Ba2PdF6 (space group I4/mmm) / DFT (r2SCAN) / volumetric mass density: 5.801 g/cm³ / mean NN distance: 2.314 Å / lattice parameter a: 4.362 Å / unit cell dimension c: 14.90 Å / average distance from the Pd site to its 6 nearest neighbors: 2.121 Å
LiBa2CuAs2 (space group P-6m2) / DFT-PBEsol / theoretical direct gap Eg,dir: 0.474 eV
C4H5Br3O3 (space group P-1), at 6 GPa / r²SCAN+D3(BJ)-ATM+SOC / conduction-band effective mass: 1.13 m0
BaCu2O2 (space group I41/amd), (110) biaxial strain, ε = -1.5% / hybrid DFT (HSE06) / volume: 16.5 Å³ per atom; vs measured: unstrained BaCu2O2 (I41/amd): volume 16.48 Å³/atom (diffraction)
neptunium (space group P4/nmm), (001) biaxial strain, ε = +3.6% / hybrid DFT (HSE06) / frequency of the lowest Γ-point optical mode (negative values denote imaginary frequencies): -27.36 cm⁻¹
CdZn4S2Se3 (space group R3m), (0001) biaxial strain, ε = -1.2% / DFT (r2SCAN) / conduction-band effective mass: 0.15 m0
NiAs-type vanadium monosulfide (space group P63/mmc) / RPA@PBEsol (remark: doubtful: it includes the strain energy of another functional's geometry) / E_form: -1.07 eV/atom; vs measured: formation enthalpy -188 kJ/mol (B8, 298 K)
Al2BAs3 (space group Imm2) / DFT-PBEsol / frequency of the lowest Γ-point optical mode (negative values denote imaginary frequencies): 88.50 cm⁻¹